Simulation summary

Formula & Symmetry & Method & Remark & Result & lab value \\
\hline
gadolinium ferrite & Pnma & r2SCAN+U & - & single-crystal elastic constant C33 301 GPa; single-crystal elastic constant C44 91.2 GPa; single-crystal elastic constant C66 115 GPa & - \\
MnGeAs2 & I-42d & HSE06+D3 & - & calculated minimum direct band gap 2.17 eV & - \\
BaNiF4 & Cmc21 & RPBE & - & atomic volume 16.1 Å³/atom & volume 14.59 Å³/atom (296 K, diffraction) \\
CrC6O6 & Pnma & PBE+D3 & D3 may have made this false & atomic volume 15.6 Å³/atom & volume 14.88 Å³/atom (11 K, diffraction) \\